Calculated properties

Within GW (G0W0 from PBE), orthorhombic Ga₂PAs (Pmn2₁, #31) (+2% equibiaxial strain in (001), other strain components zero) is found to have a theoretical energy gap of 1.49 eV. In experiments on unstrained Ga2PAs (alloy, F-43m), the band gap is 2.0 eV (300 K).
In3AuSn (Cm) was studied in GGA-PBE, where its volume per atom equals 26.4 Å^3/atom.
Within GGA-PBEsol, orthorhombic CrNbS₄ (Cmmm, #65) ((001) plane strained biaxially by -2.25%) is found to have a unit cell dimension a of 7.844 Å, a lattice parameter b of 7.966 Å, a lattice parameter c of 3.427 Å, a ρ_calc of 4.237 g/cc, an avg. NN distance rNN of 2.306 Å and a min. Cr–1NN distance of 2.278 Å.
Within GGA-PBE, orthorhombic Pt₃Zn₃AlPb (Amm2, #38) is found to have an electronic density of states near the Fermi level (within about 0.2 eV) of 0.287 states/eV per atom.
A sheet of ZnAl2Se4 was studied in MACE-MPA-0 (machine-learned potential), where its wavenumber of the lowest-lying optical phonon at the Brillouin zone centre (negative if imaginary) equals 27.22 cm⁻¹.
hexagonal ScFe₆Ge₆ (P6/mmm, #191) ([1-100]–[11-20] shear strain: +2.25%) was studied in GGA-PBE, where its electronic density of states near the Fermi level (within about 0.4 eV) equals 0.794 states/eV per atom, its spin polarization P close to the Fermi level equals -22.08 %, its maximum local spin moment equals 1.899 μ_B, its strain energy equals 1.664 meV atom⁻¹ and its shearing stress (τ) equals 1.688 GPa. Experiment gives unstrained ScFe6Ge6 (P6/mmm) an ordered moment of 1.52 μB (for Fe, 2 K, powder neutron diffraction).
Li2La2Si3O10 (I4/mmm) was studied in MACE-MPA-0 (machine-learned potential), where its formation energy per atom equals -2.87 eV atom⁻¹.
rhombohedral zinc silicon nitride (ZnSiN₂) (R3m, #160) ((0001) plane strained biaxially by +1.5%) was studied in GGA-PBE (remark: without LO-TO splitting), where its highest Γ-point phonon frequency equals 969 cm⁻¹.
orthorhombic SrCaZr₂O₆ (Pmm2, #25) was studied in mBJ, where its theoretical energy gap equals 4.33 eV.
Within GGA-PBEsol, triclinic ZrTi₃O₈ (P1, #1) is found to have a formation energy per atom of -3.23 eV atom⁻¹.
Within LDA, monoclinic Ge₃Si₇ (Cm, #8) is found to have a wavenumber of the lowest-lying optical phonon at the Brillouin zone centre (negative if imaginary) of 90.80 cm⁻¹.
Within GGA-PBE, TaNbN2 (Imm2) (Imm2 order with 75% unlike pairs) is found to have a volume per atom of 10.9 Å^3/atom.
Within LDA, trigonal GeSi₃C₄ (P3m1, #156) is found to have a formation energy per atom of -0.09 eV atom⁻¹.
Within HSE, brucite-type H₂NiO₂ (relaxed from P-3m1) is found to have a maximum local spin moment of 1.728 μ_B. Measurements on H2NiO2 (P-3m1) find an ordered moment of 2 μB (beta, brucite type, powder, for Ni, neutron diffraction).
cubic La₂ScAlO₆ (Fm-3m, #225) was studied in MACE-MPA-0 (machine-learned potential) (remark: without LO-TO splitting), where its highest Γ-point phonon frequency equals 768 cm⁻¹.
hexagonal wolfram (W) (P6₃/mmc, #194) was studied in GGA-PBE, where its volume per atom equals 16.4 Å^3/atom. In the lab, W (Im-3m) shows a volume of 15.85 Å³/atom (298 K, diffraction).